{"compound": "PtPd₂Zn", "space_group": "Pmmm", "method": "PET-MAD-S 1.6 (machine-learned potential)", "volume [Å³/atom]": 14.5}
{"compound": "VCu", "space_group": "P4/mmm", "method": "TM", "mean Fermi velocity [10⁵ m/s]": 3.662}
{"compound": "InGa2Sb3", "space_group": "Imm2", "method": "r2SCAN", "remark": "without LO-TO splitting", "highest zone-center phonon [cm-1]": 216}
{"compound": "MgIn₂SiO₆", "space_group": "R3̄", "method": "LDA", "formation energy [eV/atom]": -2.42}
{"compound": "SrAg₂GaGe", "space_group": "Imm2", "method": "HSE06", "density of states within about 0.2 eV of the Fermi level [states/eV per atom]": 0.328}
{"compound": "GaIn3P4", "space_group": "Pmn21", "method": "PBEsol", "calculated band gap [eV]": 0.85, "expt.": "In0.75Ga0.25P (P63mc): band gap 1.6 eV (nanostructure, 10 K, photoluminescence assigned to band-to-band emission)"}
{"compound": "Rh2O3(II)-type gallium sesquioxide", "system": "+2% biaxial strain in the (100) plane, other dimensions held", "method": "DD-r2SCANH", "calculated smallest direct gap [eV]": 4.977, "expt.": "unstrained Ga2O3 (β, C2/m): smallest direct gap 4.9 eV (ARPES)"}
{"compound": "PdRh₂Ga₃", "space_group": "P4/mmm", "method": "PBEsol", "bulk modulus [GPa]": 188}
{"compound": "MgCd₃Zn₂Se₆", "space_group": "P3m1", "method": "PBEsol", "hole mass (harmonic mean over directions) [m_e]": 0.274, "shear modulus (Hill average) [GPa]": 17.31, "Young's modulus (Hill average) [GPa]": 46.89, "elastic constant C11 [GPa]": 76.10, "elastic constant C12 [GPa]": 42.86}
{"compound": "SrMgAsO₄F", "space_group": "C2/c", "method": "r2SCAN", "mean distance from the Sr site to its 7 nearest neighbours [Å]": 2.572}
{"compound": "InCu₂Sn₄", "space_group": "R3̄m", "method": "SevenNet-0 (machine-learned potential)", "formation energy [eV/atom]": 0.02}
{"compound": "Cd₃HgTe₄", "space_group": "R3m", "system": "+0.75% uniaxial strain along [1-100]", "method": "HSE06", "remark": "without LO-TO splitting", "highest zone-center phonon [cm-1]": 154}
{"compound": "Cd₃ZnSe₄", "space_group": "R3m", "method": "OFR2", "calculated smallest direct gap [eV]": 0.778}
{"compound": "Mg₃InGaO₆", "space_group": "R3m", "method": "LDA", "formation energy [eV/atom]": -2.61}
{"compound": "BaIrRhO₆", "space_group": "P312", "system": "+0.5% uniaxial strain along [0001]", "method": "LAK", "density of states within about 0.2 eV of the Fermi level [states/eV per atom]": 0.375}
{"compound": "ZnHgTe2", "space_group": "P3m1", "system": "-1.5% biaxial strain in the (11-20) plane", "method": "r2SCAN", "strain normal to the (11-20) plane [%]": 1.482}
{"compound": "In7As2Sb5", "space_group": "R3m", "system": "+1.5% uniaxial strain along [11-20], other dimensions held", "method": "r2SCAN", "remark": "without LO-TO splitting", "highest zone-center phonon [cm-1]": 205}
{"compound": "Zn₃Pb₃Se₅Te", "space_group": "P3m1", "system": "on the lattice of Zn3Hg3Se5Te", "method": "r2SCAN0", "calculated smallest direct gap [eV]": 2.128}
{"compound": "RbLiCdSe₂", "space_group": "I4̄m2", "method": "r2SCAN", "volume [Å³/atom]": 27.2}
{"compound": "CsCl₂", "space_group": "C2/m", "method": "PET-OMat-S (machine-learned potential)", "remark": "without LO-TO splitting", "highest zone-center phonon [cm-1]": 340}
{"compound": "Cd₂Hg₂ZnSe₅", "space_group": "R3m", "system": "+1.2% biaxial strain in the (10-10) plane", "method": "Stillinger-Weber (force field)", "energy relative to the unstrained cell [meV/atom]": 2.297, "mean in-plane stress, positive in tension [GPa]": 1.119}
{"compound": "Ta4Pt", "space_group": "C2/m", "method": "PBEsol", "bulk modulus [GPa]": 227}
{"compound": "Sc₂TaC₂", "space_group": "C2/c", "method": "PBEsol", "volume [Å³/atom]": 14.2}
{"compound": "Cd2HgZnSe3S", "space_group": "Pmm2", "system": "+2.4% biaxial strain in the (001) plane", "method": "PBEsol", "energy relative to the unstrained cell [meV/atom]": 4.391, "mean in-plane stress, positive in tension [GPa]": 1.114}
{"compound": "A15 Mo₃Sn", "space_group": "Pm3̄n", "system": "-0.8% biaxial strain in the (110) plane", "method": "r2SCAN+SOC", "density of states within about 0.2 eV of the Fermi level [states/eV per atom]": 0.560, "energy relative to the unstrained cell [meV/atom]": 2.670, "mean in-plane stress, positive in tension [GPa]": -3.275}
{"compound": "CaZn₂SeO₆", "space_group": "R3̄", "system": "on the lattice of CaZn2TeO6", "method": "PBEsol", "lowest optical phonon at the zone centre (negative if imaginary) [cm⁻¹]": 31.66, "mean electronic relative permittivity": 4.293, "long-wavelength refractive index (mean over directions)": 2.072, "birefringence (extraordinary less ordinary index)": -0.209}
{"compound": "CrRh2", "space_group": "P63/mmc", "method": "PBEsol", "density of states within about 0.2 eV of the Fermi level [states/eV per atom]": 0.795, "shear modulus (Hill average) [GPa]": 155.2, "Young's modulus (Hill average) [GPa]": 393.2, "elastic constant C11 [GPa]": 549.3, "elastic constant C12 [GPa]": 173.6, "elastic constant C13 [GPa]": 139.2}
{"compound": "KIn2F7", "space_group": "Cmmm", "method": "HSE06", "calculated smallest direct gap [eV]": 6.207}
{"compound": "KLiCdTe₂", "space_group": "P3m1", "method": "TM", "volume [Å³/atom]": 31.0}
{"compound": "MgHg₂ZnTe₄", "space_group": "P4̄m2", "method": "TPSS", "remark": "doubtful: it includes the strain energy of another functional's geometry", "formation energy [eV/atom]": -0.38}
{"compound": "dinickel germanide", "space_group": "P6₃/mmc", "system": "+1% biaxial strain in the (11-20) plane", "method": "LDA", "lowest optical phonon at the zone centre (negative if imaginary) [cm⁻¹]": 81.11}
{"compound": "SrPtZn", "space_group": "P-6m2", "method": "HSE06", "calculated band gap [eV]": 0.00}